Computed values

hybrid DFT (HSE06) predicts that Cs2BaS2 [Ibam] has a calculated lowest direct bandgap of 3.14 eV.

r2SCAN+rVV10 predicts that trigonal Hf₃S₂Te₄ [P3m1, #156] has a magnetization M of 0.00 Bohr magnetons per atom.

PET-MAD, harmonic (on a structure that the potential relaxed and DFT didn't) predicts that tetragonal As₂Si [P-42m, #111] has a minimum optical mode frequency at Γ from a machine-learning force field (MLFF, imaginary modes negative) of 47 cm⁻¹, a highest Γ-point phonon frequency without LO-TO splitting (machine-learning potential) of 417 cm⁻¹, a minimum phonon frequency over cell-doubling q-points with a machine-learned interatomic potential (negative values denote imaginary frequencies) of 23 cm⁻¹, a wavenumber of the largest imaginary mode from a machine-learned force field (written as negative, 0 if absent) of 0 cm⁻¹, a highest phonon frequency from a machine-learned interatomic potential of 417 cm⁻¹ and a first moment of the normalised phonon DOS from a machine-learned potential of 204 cm⁻¹.

DFT (r2SCAN) gives CaBeSiO4 [I-4] a magnetization M of 0.00 Bohr magnetons per atom.

DFT (r2SCAN) predicts that monoclinic S₃Sn₂Tl₂ [C2/c, #15] has a volume per atom of 28.7 A^3/atom.

DFT-PBE gives tetragonal CoH₅Zr₂ [I4cm, #108] a bulk modulus B of 141 GPa.

In the lab, I2Pb (P-3m1) shows a formation enthalpy of -175 kJ/mol, or -0.606 eV per atom. DFT-PBE predicts that orthorhombic I₂Pb [Cmcm, #63] has a ΔE_f of -0.55 eV per atom.

DFT (r2SCAN) predicts that monoclinic Cs₂F₆RbY [C2/c, #15] has a magnetization M of 0.00 Bohr magnetons per atom.

DFT (r2SCAN) gives tetragonal CrLiMnSe₂ [P-4m2, #115] a largest local moment of 4.03 μ_B and a saturation magnetic polarisation J_s of 0.00 T.

DFT (r2SCAN) predicts that KNa2AuO2 [Pnnm] has a magnetization M of 0.00 Bohr magnetons per atom.

r2SCAN+rVV10 predicts that monoclinic Cs₃FeS₅ [C2/c, #15] has a density ρ of 3.36 g/cm3, an energy relative to competing phases of 48 meV/atom and a cohesive energy per atom of 3.52 eV per atom.

DFT (r2SCAN) gives tetragonal Li₇Rh [I4₁/amd, #141] a volume per atom of 16.3 A^3/atom.

DFT (r2SCAN) gives tetragonal BeRe₂Si₃ [P4mm, #99] a bulk modulus B of 251 GPa.

Experiment gives IK (rocksalt, Fm-3m) a band gap of 6.2 eV. DFT (r2SCAN) gives hexagonal IK [P6₃/mmc, #194] a calculated lowest direct bandgap of 4.35 eV.

DFT (r2SCAN) predicts that K2PdAs2 [Cmcm] has a density ρ of 3.78 g/cm3, a cohesive energy per atom of 2.76 eV per atom and a N(E_F) of 0.39 per eV per atom.

r2SCAN+rVV10 predicts that V4S3Br2 [P-3m1] has a largest local moment of 2.40 μ_B, a saturation magnetic polarisation J_s of 0.00 T and a lowest energy among non-FM spin configurations, referenced to FM of -195 meV per magnetic atom.

r2SCAN+rVV10 gives orthorhombic BiCa₂O₆V [Cmc2₁, #36] a magnetization M of 0.00 Bohr magnetons per atom.

PBEsol+DMFT at 600 K with a fixed double counting, paramagnetic gives orthorhombic Co₃Ni [Pnma, #62] (double counting: fixed, kelvin: 600) a paramagnetic DMFT band gap of 0.0 eV, a ratio of the DMFT effective mass to the band mass of 2.2, a DMFT Sommerfeld coefficient C_el/T per formula unit of 60.5 mJ/(mol K²), a largest persistent on-site moment along one axis in the paramagnetic DMFT solution of 0.8 μ_B and a largest single-axis instantaneous local moment from dynamical mean-field theory of 1.63 μ_B.

r2SCAN+U predicts that triclinic FeI₄Rb₂ [P-1, #2] has a ΔE_f of -1.19 eV per atom.

DFT (r2SCAN) predicts that orthorhombic Ba₃In₂Sn₂ [Immm, #71] has a volume per atom of 38.5 A^3/atom.

DFT (r2SCAN) gives orthorhombic BaF₅Ti [Imma, #74] a largest local moment of 0.69 μ_B, a saturation magnetic polarisation J_s of 0.00 T and a lowest energy among non-FM spin configurations, referenced to FM of -1 meV per magnetic atom.

In experiments on BiCs2F6Tl (Fm-3m), the volume is 23.01 Å³/atom (diffraction). DFT (r2SCAN) gives cubic BiCs₂F₆Tl [Fm-3m, #225] a volume per atom of 23.5 A^3/atom.

r2SCAN+rVV10 predicts that tetragonal Br₂ClCsSr [P4₂/mcm, #132] has a ΔE_f of -2.41 eV per atom.

r2SCAN+D4 gives triclinic Si₃H₃OBr₇·H₂O [P1, #1] a volume per atom of 24.8 A^3/atom.

DFT (r2SCAN) predicts that orthorhombic AuCdNa [Pnma, #62] has a magnetization M of 0.00 Bohr magnetons per atom.

DFT (r2SCAN) gives orthorhombic MnN₃U₂ [Immm, #71] a ΔE_f of -1.39 eV per atom.

r2SCAN+rVV10 predicts that MnCuP [Fddd] has a density ρ of 5.78 g/cm3, an energy relative to competing phases of 23 meV/atom and a cohesive energy per atom of 4.08 eV per atom.

DFT (r2SCAN) gives CsCu3Si4O12 [C2/m] (remark: the magnetic order is undecided) a largest local moment of 0.83 μ_B, a saturation magnetic polarisation J_s of 0.18 T, an abs(P(E_F)) of 100 % and a lowest energy among non-FM spin configurations, referenced to FM of 0.0 meV per magnetic atom.

HSEsol gives trigonal Ag₂S₃Zr [P31m, #157] a magnetization M of 0.00 Bohr magnetons per atom.

r2SCAN+rVV10 predicts that tetragonal BaCl₄Pd [P4₂/mmc, #131] has a magnetization M of 0.00 Bohr magnetons per atom.

DFT (r2SCAN) gives LiSmOs [P4/nmm] (no spin) a density ρ of 8.98 g/cm3 and a N(E_F) of 0.663 per eV per atom.

DFT (r2SCAN) gives VSiO3 [R-3] a magnetization M of 0.00 Bohr magnetons per atom.